First-principles data

| compound | symmetry | case | theory | remark | result | observed |
|---|---|---|---|---|---|---|
| cubic magnesium phosphide | - | spin-restricted | r2SCAN+rVV10 | - | atomic volume 21.5 Å3/atom | Mg3P2 (Ia-3): volume 21.65 Å³/atom (diffraction) |
| rhombohedral TiZrC | R3m, no. 160 | - | DFT-r2SCAN | - | formation energy from the elements -0.69 eV/atom | - |
| orthorhombic In2Au2Mg | Pmmn, no. 59 | - | DFT-r2SCAN | - | magnetic moment 0.00 μB per atom | - |
| ZrVN | P4/nmm | - | DFT-r2SCAN | - | formation energy from the elements -1.36 eV/atom | - |
| orthorhombic Rh3Sr2As3 | Immm, no. 71 | (116) slab | DFT-r2SCAN | - | workfunction 3.78 eV | - |
| L12 InLa3 | - | - | DFT-r2SCAN | the magnetic order is undecided | maximum local moment m_max 0.20 μ_B; magnetization 0.08 T; magnitude of the spin polarization at the Fermi level 16 %; lowest energy among non-FM spin configurations, referenced to FM 1 meV per magnetic atom | - |
| orthorhombic FePrSi2 | Cmcm, no. 63 | (010) slab | DFT-r2SCAN | - | r²SCAN ΔE_ads(H) -0.39 eV; r²SCAN ΔE_ads(N) -0.68 eV; r2SCAN-calculated ΔΔE_ads(H − N) 0.29 eV | - |
| calcite-type indium borate | - | - | DD-r2SCANH with spin-orbit coupling | - | DD-r²SCANH direct–fundamental gap difference Eg,dir − Eg 0.50 eV | - |
| Pd5HgAs | P4/mmm | (001) surface | DFT-r2SCAN | on the Pd side of (001), with the saddle 0.53 eV below the gas | kinetic barrier to dissociative adsorption of H2S gas with the r2SCAN meta-GGA 0.00 eV | - |
| tetragonal SnBaLi2Te4 | I-42m, no. 121 | - | an optimally tuned hybrid (PBE-based, with a spin-orbit correction) | - | calculated lowest direct band gap minus fundamental band gap from the optimally tuned hybrid 0.00 eV | - |
| CrAl6 | Cmcm | - | DFT-r2SCAN | - | maximum local moment m_max 1.67 μ_B; magnetization 0.00 T; magnitude of the spin polarization at the Fermi level 0.00 %; lowest energy among non-FM spin configurations, referenced to FM -9 meV per magnetic atom | - |
| MgZrGa2 | P4/mmm | (111) surface | DFT-r2SCAN | - | non-dissociative NH3 adsorption energy with the r2SCAN functional -0.87 eV | - |
| hexagonal Sn3Zr5O | P63/mcm, no. 193 | (0001) slab | the study of adsorption in BEEF-vdW (on RPBE's structures) | - | standard deviation of the hydrogen adsorption energy over the BEEF-vdW ensemble 0.07 eV | - |
| tetragonal Rh2MnSc | P4/mmm, no. 123 | - | DFT-r2SCAN | - | K0 159 GPa | - |
| TiCu3Zn | Cmcm | - | DFT-r2SCAN | - | atomic volume 12.8 Å3/atom | - |
| tetragonal Pt3TiSc2 | P4/mmm, no. 123 | (111) slab | DFT-r2SCAN | - | surface energy per unit area 1.40 J m⁻² | - |